formula & space group & case & method & remark & result & measured \\
\hline
MgAs2S6 & C2/m & - & GGA-PBEsol & - & ΔH$_f$ -0.19 eV/atom & - \\
Nb$_4$Co & I4/m & on the lattice of Nb4Rh & GGA-PBEsol & - & average DOS within approximately ±0.2 eV of the Fermi level 0.964 states/eV per atom & - \\
AgAuSn$_8$ & C222 & -2% biaxial strain in the (100) plane & HSE & doubtful & strain energy per atom 5.926 meV/atom & - \\
CdZn$_3$O$_4$ & Amm2 & - & GW (G0W0 from r²SCAN) & - & theoretical minimum direct energy gap 1.662 eV & CdZn3O4 (alloy, P63mc): band gap = 2.46 eV (film, near-band-edge luminescence) \\
Hf$_2$ZrN$_2$ & R$\bar{3}$m & - & HSE12 & - & theoretical E$_{gap}$ 0.00 eV & - \\
SrAu$_2$O$_4$ & I4$_1$/a & - & GGA-PBEsol & - & wavenumber of the lowest-lying optical phonon at the Brillouin zone centre (negative if imaginary) 102.1 cm⁻¹; lattice thermal conductivity at 300 K, averaged over x, y and z 12.99 W/mK; in-plane (⊥ c) lattice thermal conductivity at 300 K 11.97 W/mK; lattice thermal conductivity κ$_L$ along c at 300 K 15.03 W/mK; direction-averaged lattice contribution to the thermal conductivity at 300 K with every element isotopically pure 13.01 W/mK & - \\
LuScSe$_2$ & P4/mmm & - & r²SCAN & - & ΔH$_f$ -1.80 eV/atom & - \\
PbSn$_2$ZnSe$_2$S$_2$ & Cm & - & GGA-PBEsol & - & bulk modulus K 35 GPa & - \\